Formula	Symmetry	System	observed	Theory	Remark	Calculated minimum direct band gap [eV]
sinoite (Si2N2O)	-	uniaxial [001] strain of -1.5%	-	HSE06 hybrid DFT	-	6.665
In4Al2As3Bi3	P3m1	-	-	HISS+SOC	doubtful: the gap is so narrow that the bands may be crossed or inverted	0.062
LiBr2	P-1	-	-	r2SCAN50	-	5.761
zircon-type YPO4	-	-	optical gap = 8.55 eV (powder, 7 K, exciton peak in VUV luminescence excitation spectrum)	HSE03	-	7.735
CsNO2	Cm	-	-	HSE06 hybrid DFT	-	4.748
HfPt2S6	R-3	-	-	r2SCAN+D3(BJ)-ATM	-	1.624
gallium aluminum nitride (GaAlN2)	R3m	uniaxial [11-20] strain of -1%	-	HSE06 hybrid DFT	-	4.001
gold gallium telluride (AuGaTe2)	P1	under biaxial strain of +1% in the (001) plane, other dimensions fixed	-	HSE06+D3(BJ)	-	1.326
Rb2LuSbTe4	P2/m	-	-	HSE06 hybrid DFT	-	1.748
Ag2CdGeO4	I-4	-	-	HSEsol	-	1.332
HfGeO4	Cmmm	at 10 GPa	-	HSE06 hybrid DFT	-	3.594
orthorhombic LaScO3	Pnma	+1.2% uniaxial strain along [010]	unstrained LaScO3 (Pnma): band gap = 6.0 eV (onset of optical conductivity)	GW (G0W0@r2SCAN)	-	6.595